## MgS$_2$ (Pa$\bar{3}$), -2% equibiaxial strain in (001)
r2SCAN results
lowest optical phonon at the zone centre (negative if imaginary): 124.7 cm⁻¹
mean lattice thermal conductivity at 300 K: 12.42 W/(m K)
mean lattice thermal conductivity at 300 K with a single isotope of each element: 12.73 W/(m K)

## ZrTiS$_6$ (Pm), under +3.6% shear between [010] and [001]
r2SCAN+D3(BJ) results
energy relative to the unstrained cell: 1.653 meV/atom
shear stress: 0.733 GPa

## Hf4PtPd (P4/mmm), +1.2% uniaxial strain along [001]
PBEsol results
volume: 18.9 Å³/atom

## Au$_2$ZnSnTe$_4$ (I$\bar{4}$)
r2SCAN results
density: 7.174 g/cm³
mean distance to the nearest neighbour: 2.697 Å
lattice constant a: 6.338 Å
lattice constant c: 12.54 Å
mean distance from the Sn site to its 4 nearest neighbours: 2.816 Å

## Sc$_3$Al$_2$AgSe$_8$ (R3m)
MACE-MPA-0 (machine-learned potential) results
remark: without LO-TO splitting
highest zone-center phonon frequency: 302 cm-1

## In$_4$Ga$_2$P$_3$As$_3$ (P3m1)
rSCAN results
computed smallest direct gap: 0.355 eV

## Cu3Ni (Fm-3m)
N12-SX results
computed band gap: 0.00 eV
lab value: Cu0.75Ni0.25 (alloy, Fm-3m): band gap = 0 eV (metallic, no gap)

## Ba$_2$Zn$_2$Sb$_2$O (P6$_3$/mmc)
PBEsol results
volume: 25.5 Å³/atom

## tetradymite-type Sb$_2$SeTe$_2$
optPBE-vdW results
volume: 32.5 Å³/atom
lab value: volume = 30.32 Å³/atom (302 K, diffraction)

## LiMgTlO$_3$ (Imm2)
PBEsol results
remark: without LO-TO splitting
highest zone-center phonon frequency: 558 cm-1

## Nb4ZnSiC2 (P-6m2)
r2SCAN results
volume: 14.3 Å³/atom

## BeCdGe$_2$As$_4$ (I$\bar{4}$), ε_[001] = +2%, uniaxial
HSE06 results
lowest optical phonon at the zone centre (negative if imaginary): 73.68 cm⁻¹